Computed values

- RhCuAl2 (Fm-3m): GGA-PBEsol density of states within about 0.2 eV of the Fermi level 0.350 states/eV per atom, mean Fermi velocity 8.516 10⁵ m/s, shear modulus (Hill average) 54.96 GPa, Young's modulus (Hill average) 148.9 GPa, elastic constant C11 197.5 GPa, elastic constant C12 157.4 GPa
- MoTa (P4/nmm): GGA-PBEsol density of states within about 0.2 eV of the Fermi level 0.599 states/eV per atom, mean Fermi velocity 7.154 10⁵ m/s, Drude plasma energy (mean over directions) 7.617 eV, Drude plasma energy (in the basal plane) 7.771 eV, Drude plasma energy (along c) 7.299 eV, resistivity times mean free path, ρλ (mean over directions) 7.099 10⁻¹⁶ Ω m²
- Cr3Si-type AlMo3, at 12 GPa: GGA-PBEsol density of states within about 0.2 eV of the Fermi level 0.374 states/eV per atom
- Al3NiPtCo (P4mm), constrained to the IrPtNiAl3 lattice: DFT-LDA density of states within about 0.2 eV of the Fermi level 0.545 states/eV per atom, spin polarisation near the Fermi level 5.16 %, largest spin moment on one atom 0.236 μB
- kotulskite (PdTe), +0.75% (0001) biaxial strain: GGA-PBEsol density of states within about 0.2 eV of the Fermi level 0.508 states/eV per atom, mean Fermi velocity 5.870 10⁵ m/s, Drude plasma energy (mean over directions) 6.045 eV, Drude plasma energy (in the basal plane) 5.539 eV, Drude plasma energy (along c) 6.947 eV, resistivity times mean free path, ρλ (mean over directions) 9.329 10⁻¹⁶ Ω m²
- D022 VAl3 (I4/mmm), -1.6% uniaxial strain along [110]: GGA-PBE (remark: doubtful) density of states within about 0.2 eV of the Fermi level 0.194 states/eV per atom
- hcp Hf (P63/mmc): AM05 density of states within about 0.2 eV of the Fermi level 0.791 states/eV per atom, mean Fermi velocity 3.962 10⁵ m/s
- Ni3Hf2S2 (R-3m): GGA-PBEsol density of states within about 0.2 eV of the Fermi level 0.677 states/eV per atom, shear modulus (Hill average) 58.78 GPa, Young's modulus (Hill average) 156.8 GPa, elastic constant C11 223.9 GPa, elastic constant C12 102.9 GPa, elastic constant C13 122.7 GPa
- hcp Zn (P63/mmc), at 15 GPa: BLYP density of states within about 0.2 eV of the Fermi level 0.178 states/eV per atom, mean Fermi velocity 14.60 10⁵ m/s, Drude plasma energy (mean over directions) 9.277 eV, Drude plasma energy (in the basal plane) 8.654 eV, Drude plasma energy (along c) 10.41 eV, resistivity times mean free path, ρλ (mean over directions) 9.145 10⁻¹⁶ Ω m² [measured: Zn (P63/mmc) at ambient pressure: plasma energy = 10.01 eV, plasma energy = 10 eV]
- Mo2WNb (Fm-3m): DFT-LDA density of states within about 0.2 eV of the Fermi level 0.483 states/eV per atom, mean Fermi velocity 7.282 10⁵ m/s
- D022 Al3Nb: r²SCAN density of states within about 0.2 eV of the Fermi level 0.116 states/eV per atom, resistivity times mean free path, ρλ (mean over directions) 79.47 10⁻¹⁶ Ω m², resistivity times mean free path, ρλ (in the basal plane) 84.71 10⁻¹⁶ Ω m²
- AlB2-type LuB2 (P6/mmm): GGA-PBEsol density of states within about 0.2 eV of the Fermi level 0.289 states/eV per atom, mean Fermi velocity 6.887 10⁵ m/s, shear modulus (Hill average) 185.0 GPa, Young's modulus (Hill average) 417.8 GPa, elastic constant C11 451.4 GPa, elastic constant C12 49.45 GPa
- GaAl2PN4 (I-42m), on the lattice of GaAl2BN4: r²SCAN density of states within about 0.2 eV of the Fermi level 0.279 states/eV per atom
- AlAgTi (I4mm): GGA-PBEsol density of states within about 0.2 eV of the Fermi level 0.503 states/eV per atom, mean Fermi velocity 3.787 10⁵ m/s, shear modulus (Hill average) 62.47 GPa, Young's modulus (Hill average) 160.2 GPa, elastic constant C11 196.1 GPa, elastic constant C12 79.35 GPa
- InSc3B (Pm-3m), constrained to the Sc3InN lattice: DFT-LDA density of states within about 0.2 eV of the Fermi level 0.900 states/eV per atom
- Nb2C (P-3m1): r²SCAN density of states within about 0.2 eV of the Fermi level 0.332 states/eV per atom, shear modulus (Hill average) 103.9 GPa, Young's modulus (Hill average) 271.5 GPa, elastic constant C11 426.4 GPa, elastic constant C12 153.3 GPa, elastic constant C13 123.8 GPa
- Al2Ir (P4/mmm): r²SCAN density of states within about 0.2 eV of the Fermi level 0.271 states/eV per atom, mean Fermi velocity 9.724 10⁵ m/s, Drude plasma energy (mean over directions) 6.865 eV, Drude plasma energy (in the basal plane) 7.410 eV, Drude plasma energy (along c) 5.617 eV, resistivity times mean free path, ρλ (mean over directions) 11.99 10⁻¹⁶ Ω m²
- B2 AlRu (Pm-3m), +0.8% uniaxial strain parallel to [110]: PW91 density of states within about 0.2 eV of the Fermi level 0.778 states/eV per atom, mean Fermi velocity 5.633 10⁵ m/s
- NaCl-type ScS, +1.5% uniaxial strain parallel to [110]: r²SCAN density of states within about 0.2 eV of the Fermi level 0.517 states/eV per atom, mean Fermi velocity 7.382 10⁵ m/s, energy relative to the unstrained cell 1.604 meV/atom, uniaxial stress, positive in tension 1.893 GPa
- alpha-Ta2C (P-3m1): revPBE density of states within about 0.2 eV of the Fermi level 0.237 states/eV per atom
- Nb2TaTi (P4mm): AM05 density of states within about 0.2 eV of the Fermi level 1.619 states/eV per atom, mean Fermi velocity 3.837 10⁵ m/s
- HfTaN (P4/nmm): GGA-PBEsol density of states within about 0.2 eV of the Fermi level 0.461 states/eV per atom, shear modulus (Hill average) 84.70 GPa, Young's modulus (Hill average) 225.5 GPa, elastic constant C11 379.8 GPa, elastic constant C12 178.4 GPa, elastic constant C13 152.8 GPa
- Ti2CAl MAX phase (P63/mmc): GGA-PBE density of states within about 0.2 eV of the Fermi level 0.342 states/eV per atom
- Zr2Ni (I4/mcm), at 3 GPa: LDA (VWN) density of states within about 0.2 eV of the Fermi level 1.001 states/eV per atom
- fcc Ca, +2% (111) biaxial strain: AM05 density of states within about 0.2 eV of the Fermi level 1.294 states/eV per atom, mean Fermi velocity 3.809 10⁵ m/s, Drude plasma energy (along c) 3.724 eV, resistivity times mean free path, ρλ (mean over directions) 13.79 10⁻¹⁶ Ω m², resistivity times mean free path, ρλ (in the basal plane) 13.31 10⁻¹⁶ Ω m², resistivity times mean free path, ρλ (along c) 14.86 10⁻¹⁶ Ω m²
- VNbCO (P3m1): r²SCAN density of states within about 0.2 eV of the Fermi level 0.310 states/eV per atom, mean Fermi velocity 3.439 10⁵ m/s, Drude plasma energy (mean over directions) 3.256 eV, Drude plasma energy (in the basal plane) 3.637 eV, Drude plasma energy (along c) 2.312 eV, resistivity times mean free path, ρλ (mean over directions) 18.05 10⁻¹⁶ Ω m²
- cubic LuH2: GGA-PBEsol density of states within about 0.2 eV of the Fermi level 0.192 states/eV per atom, mean Fermi velocity 7.193 10⁵ m/s, elastic constant C44 81.71 GPa
- ordered Hf0.5Zr0.5NbN2 (Cmmm): GGA-PBEsol density of states within about 0.2 eV of the Fermi level 0.426 states/eV per atom
- Heusler AlCu2Ti: r²SCAN density of states within about 0.2 eV of the Fermi level 0.387 states/eV per atom, mean Fermi velocity 5.465 10⁵ m/s
- VHf2CN2 (P3m1): vdW-DF-cx density of states within about 0.2 eV of the Fermi level 0.383 states/eV per atom
- Al3Ta (P4/mmm): r²SCAN density of states within about 0.2 eV of the Fermi level 0.371 states/eV per atom, mean Fermi velocity 6.469 10⁵ m/s, Drude plasma energy (mean over directions) 6.003 eV, resistivity times mean free path, ρλ (mean over directions) 10.81 10⁻¹⁶ Ω m²
- ZrN (Fm-3m), constrained to the ZrC lattice: r²SCAN density of states within about 0.2 eV of the Fermi level 0.358 states/eV per atom, mean Fermi velocity 9.719 10⁵ m/s, Drude plasma energy (mean over directions) 8.371 eV, resistivity times mean free path, ρλ (mean over directions) 7.030 10⁻¹⁶ Ω m² [measured: ZrN (Fm-3m): plasma energy = 7.35 eV (film, 295 K, Drude-Lorentz fit to published optical spectra)]